First-principles data

DFT-PBEsol run on Fe2RuIrSr2Si4 (space group C222) finished: transverse sound velocity vt of the polycrystalline aggregate = 3.183 km/s, θD^el = 407.9 K
DFT-PBEsol run on ZrMg2S2O2 (space group Cm) finished: formation energy from the elements = -2.14 eV per atom
DFT (LDA) run on Sc3In2N5 (space group Immm) finished: formation energy from the elements = -1.39 eV per atom
DFT (LDA) run on 3R-WSe2 finished: cell volume per atom = 19.5 Å3/atom [experiment: WSe2 (P63/mmc): volume 20.26 Å³/atom (diffraction)]
MACE-MPA-0 (machine-learned potential) run on SrNa4As2 (space group R-3m) (remark: without LO-TO splitting) finished: highest-frequency Γ mode without LO–TO splitting = 227 cm^-1
HSEsol run on Nb4N5 (space group I4/m), (001) biaxial strain, ε = -0.8% finished: mean density of states in a window of roughly ±0.2 eV centred on EF = 0.142 states/eV per atom, E(ε) − E(0) = 3.064 meV atom⁻¹, mean in-plane stress (negative in compression) = -5.797 GPa
PET-OMAD-S (machine-learned potential) run on Cu7Si (space group Fm-3m) (remark: without LO-TO splitting) finished: highest-frequency Γ mode without LO–TO splitting = 276 cm^-1
DFT-PBEsol run on Cd4Co (space group I4/m) finished: lattice parameter a = 7.748 Å, cell length c = 3.008 Å, mass per unit volume = 9.355 g/cm^3, avg. NN distance rNN = 2.648 Å, shortest Cd–neighbor distance in the first coordination shell = 2.648 Å, longest Cd–neighbour distance in the first coordination sphere = 2.648 Å